{"formula": "MnFe2Sn3", "sg": "Cmmm, orthorhombic", "xc": "DFT-r2SCAN", "bulk modulus [GPa]": 67}
{"formula": "ordered Mg0.5Hg0.5Se", "sg": "I-42d, tetragonal", "xc": "r2SCAN+rVV10", "bulk modulus [GPa]": 52}
{"formula": "V2Mo2C3", "sg": "C2/m, monoclinic", "xc": "DFT-r2SCAN", "bulk modulus [GPa]": 254}
{"formula": "BaBe(PO4)F", "sg": "Cc, monoclinic", "xc": "DFT-r2SCAN", "bulk modulus [GPa]": 79}
{"formula": "SrCa(CO3)2", "sg": "Pmc21, orthorhombic", "xc": "r2SCAN+rVV10", "bulk modulus [GPa]": 75}
{"formula": "La2Rh7", "sg": "R-3m, rhombohedral", "xc": "DFT-r2SCAN", "bulk modulus [GPa]": 165}
{"formula": "NbAuAl2", "sg": "P4/mmm", "xc": "DFT-r2SCAN", "bulk modulus [GPa]": 151}
{"formula": "τ7-Fe2Al3Si3", "xc": "DFT-r2SCAN", "bulk modulus [GPa]": 157}
{"formula": "Na2VO3", "sg": "Pnma", "xc": "r2SCAN+U", "bulk modulus [GPa]": 72}
{"formula": "RbYO2", "sg": "R-3m, rhombohedral", "xc": "DFT-r2SCAN", "bulk modulus [GPa]": 88}
{"formula": "CuMg2GaS4", "sg": "I-4, tetragonal", "xc": "DFT-r2SCAN", "bulk modulus [GPa]": 71}
{"formula": "ilmenite-type MnSnO3", "sg": "R-3, rhombohedral", "xc": "r2SCAN+U", "bulk modulus [GPa]": 159, "observed": "MnSnO3 (perovskite, Pnma): bulk modulus = 196 GPa (powder, isothermal, high-pressure phase, extrapolated to zero pressure, K' assumed 4, diamond anvil cell XRD)"}
{"formula": "ThCo2H6", "sg": "P6/mmm, hexagonal", "xc": "DFT-r2SCAN", "bulk modulus [GPa]": 131}
{"formula": "delafossite CuGaO2", "xc": "r2SCAN+U+rVV10", "bulk modulus [GPa]": 176, "observed": "bulk modulus = 202 GPa (delafossite, powder)"}
{"formula": "Al5As2PSe3", "sg": "Pmm2", "xc": "DFT-r2SCAN", "bulk modulus [GPa]": 54}
{"formula": "Y2Hf2N3", "sg": "C2/m, monoclinic", "xc": "DFT-r2SCAN", "bulk modulus [GPa]": 166}